bcc barium, at 4.5 GPa by DFT (PBE) (remark: doubtful) => average DOS within approximately ±0.2 eV of the Fermi level 1.117 states/eV per atom
Ag2InMg in Fm-3m, #225 by vdW-DF-C09 => average DOS within approximately ±0.2 eV of the Fermi level 0.209 states/eV per atom, mean Fermi speed 13.89 10⁵ m/s
rutile-type rhodium dioxide, with the lattice vectors of IrO2 by r2SCAN meta-GGA => average DOS within approximately ±0.2 eV of the Fermi level 0.627 states/eV per atom
In in I4/mmm by DFT (PBE) => average DOS within approximately ±0.2 eV of the Fermi level 0.470 states/eV per atom, mean Fermi speed 14.32 10⁵ m/s, Drude ħω_p (rms average over x, y and z) 10.04 eV, basal-plane Drude plasma energy ħω_p 10.13 eV, Drude plasma frequency for light polarized along c 9.857 eV, direction-averaged ρλ 7.509 10⁻¹⁶ Ω m²; vs observed: plasma energy 10.9 eV (unrestricted Drude plus two-Lorentz fit)
aluminum by MS2 => average DOS within approximately ±0.2 eV of the Fermi level 0.385 states/eV per atom, mean Fermi speed 15.07 10⁵ m/s
CNNb4Ru2 in P-3m1, #164 by DFT (PBEsol) => average DOS within approximately ±0.2 eV of the Fermi level 0.666 states/eV per atom, GH 89.57 GPa, Young's modulus E in the Hill approximation 241.2 GPa, elastic tensor component C11 398.4 GPa, elastic tensor component C12 193.4 GPa, elastic tensor component C13 178.0 GPa
rocksalt tantalum carbide, (001)-plane biaxial strain: -0.8% by DFT-LDA => average DOS within approximately ±0.2 eV of the Fermi level 0.308 states/eV per atom, mean Fermi speed 9.687 10⁵ m/s, Drude ħω_p (rms average over x, y and z) 8.420 eV, basal-plane Drude plasma energy ħω_p 8.451 eV, Drude plasma frequency for light polarized along c 8.357 eV, direction-averaged ρλ 6.795 10⁻¹⁶ Ω m²; vs observed: unstrained TaC (Fm-3m): plasma energy 7.9 eV (fit to optical phase data)
rock-salt HfC in Fm-3m by r2SCAN meta-GGA => average DOS within approximately ±0.2 eV of the Fermi level 0.122 states/eV per atom, Drude ħω_p (rms average over x, y and z) 3.684 eV, direction-averaged ρλ 27.76 10⁻¹⁶ Ω m²
C2NbSi in P-4m2, #115 by rSCAN => average DOS within approximately ±0.2 eV of the Fermi level 0.663 states/eV per atom, mean Fermi speed 3.356 10⁵ m/s
nickel monoboride in Cmcm, #63 by r2SCAN meta-GGA => average DOS within approximately ±0.2 eV of the Fermi level 0.267 states/eV per atom, mean Fermi speed 5.078 10⁵ m/s
Mo2RuCu in P4mm by SCAN => average DOS within approximately ±0.2 eV of the Fermi level 0.894 states/eV per atom, mean Fermi speed 2.767 10⁵ m/s
iridium, +3.6% [001] uniaxial strain by DFT (PBEsol) => average DOS within approximately ±0.2 eV of the Fermi level 0.934 states/eV per atom, mean Fermi speed 7.792 10⁵ m/s, Drude ħω_p (rms average over x, y and z) 10.53 eV, basal-plane Drude plasma energy ħω_p 10.44 eV, Drude plasma frequency for light polarized along c 10.70 eV, direction-averaged ρλ 3.721 10⁻¹⁶ Ω m²; vs observed: Ir (Fm-3m): product of resistivity and mean free path 3.8 10⁻¹⁶ Ω m² (film, 295 K, by Fuchs' model, Fuchs-Sondheimer fit of resistivity against thickness)
hafnium dibromide in Fm-3m, #225 by r2SCAN meta-GGA => average DOS within approximately ±0.2 eV of the Fermi level 1.585 states/eV per atom, Drude ħω_p (rms average over x, y and z) 3.047 eV, direction-averaged ρλ 11.65 10⁻¹⁶ Ω m²
tungsten mononitride in P63/mmc, #194 by SCAN => average DOS within approximately ±0.2 eV of the Fermi level 0.638 states/eV per atom, mean Fermi speed 4.476 10⁵ m/s
AlB2-type VB2 in P6/mmm, at 5 GPa by DFT-LDA => average DOS within approximately ±0.2 eV of the Fermi level 0.375 states/eV per atom, mean Fermi speed 5.262 10⁵ m/s
hexagonal close-packed osmium, at 4.5 GPa by r2SCAN meta-GGA => average DOS within approximately ±0.2 eV of the Fermi level 0.547 states/eV per atom, mean Fermi speed 8.311 10⁵ m/s, Drude ħω_p (rms average over x, y and z) 8.706 eV, basal-plane Drude plasma energy ħω_p 8.176 eV, Drude plasma frequency for light polarized along c 9.679 eV, direction-averaged ρλ 5.540 10⁻¹⁶ Ω m²
rock-salt HfN in Fm-3m, +0.8% uniaxial strain along [110] by DFT (PBEsol) => average DOS within approximately ±0.2 eV of the Fermi level 0.301 states/eV per atom, mean Fermi speed 10.96 10⁵ m/s, Drude ħω_p (rms average over x, y and z) 9.289 eV, direction-averaged ρλ 6.466 10⁻¹⁶ Ω m², strain energy per atom 0.822 meV atom⁻¹, uniaxial stress σ (positive in tension) 2.943 GPa; vs observed: HfN (Fm-3m): plasma energy 7.3 eV (film, 295 K, Drude-Lorentz fit to published optical spectra)
IrScSi3 in I4mm, #107 by AM05 => average DOS within approximately ±0.2 eV of the Fermi level 0.316 states/eV per atom
CaF2-type cobalt disilicide, -0.75% [001] uniaxial strain by PBE+rVV10L => average DOS within approximately ±0.2 eV of the Fermi level 0.348 states/eV per atom, mean Fermi speed 7.397 10⁵ m/s, strain energy per atom 0.291 meV atom⁻¹, uniaxial stress σ (positive in tension) -0.986 GPa
hexagonal tantalum diboride, [1-100], [0001] shear strain component = +5.4% by r2SCAN meta-GGA => average DOS within approximately ±0.2 eV of the Fermi level 0.310 states/eV per atom, mean Fermi speed 9.062 10⁵ m/s, Drude ħω_p (rms average over x, y and z) 9.113 eV, direction-averaged ρλ 5.989 10⁻¹⁶ Ω m², strain energy per atom 18.70 meV atom⁻¹, σ_shear 12.21 GPa
Pt2Si3 in P-3m1, #164 by DFT (PBE) => average DOS within approximately ±0.2 eV of the Fermi level 0.432 states/eV per atom
Ba2O6RuTa in Fm-3m, #225 by DFT-LDA => average DOS within approximately ±0.2 eV of the Fermi level 0.453 states/eV per atom, spin polarization near EF -23.15 %, max. atomic spin moment ms 0.372 μB
CHfNZr in P4/mmm, #123 by DFT (PBE) => average DOS within approximately ±0.2 eV of the Fermi level 0.238 states/eV per atom, mean Fermi speed 8.446 10⁵ m/s
ruthenium(IV) oxide in P42/mnm, #136, -0.5% [110] uniaxial strain by r2SCAN meta-GGA => average DOS within approximately ±0.2 eV of the Fermi level 0.479 states/eV per atom, Drude ħω_p (rms average over x, y and z) 3.472 eV, direction-averaged ρλ 14.04 10⁻¹⁶ Ω m², strain energy per atom 0.384 meV atom⁻¹, uniaxial stress σ (positive in tension) -2.353 GPa; vs observed: unstrained RuO2 (P42/mnm): plasma energy 5.22 eV (Drude term of Drude-Lorentz fit, bulk)
CuRh in P-3m1, #164 by r2SCAN meta-GGA => average DOS within approximately ±0.2 eV of the Fermi level 1.069 states/eV per atom, mean Fermi speed 3.471 10⁵ m/s, Drude ħω_p (rms average over x, y and z) 6.393 eV, basal-plane Drude plasma energy ħω_p 6.682 eV, Drude plasma frequency for light polarized along c 5.773 eV, direction-averaged ρλ 6.730 10⁻¹⁶ Ω m²
Ni3Sn in P63/mmc, #194 by DFT (PBE) (remark: doubtful) => average DOS within approximately ±0.2 eV of the Fermi level 0.591 states/eV per atom
N4Nb2TaTi in P4mm, #99, with the lattice vectors of HfTaNb2N4 by r2SCAN+SOC => average DOS within approximately ±0.2 eV of the Fermi level 0.456 states/eV per atom
HfV2N3 in P-3m1 by r2SCAN meta-GGA => average DOS within approximately ±0.2 eV of the Fermi level 0.737 states/eV per atom
InS2Ta in P-6m2, #187 by DFT (PBEsol) => average DOS within approximately ±0.2 eV of the Fermi level 0.329 states/eV per atom, mean Fermi speed 4.803 10⁵ m/s
Cu2Se2Tl in I4/mmm, #139 by optB88-vdW => average DOS within approximately ±0.2 eV of the Fermi level 0.450 states/eV per atom
AlB2-type niobium diboride in P6/mmm, #191, uniaxially strained by +2% along [11-20], zero transverse strain by DFT (PBE) => average DOS within approximately ±0.2 eV of the Fermi level 0.337 states/eV per atom, mean Fermi speed 8.152 10⁵ m/s
hcp Hf in P63/mmc, at 6 GPa by MS2 => average DOS within approximately ±0.2 eV of the Fermi level 0.720 states/eV per atom, mean Fermi speed 3.827 10⁵ m/s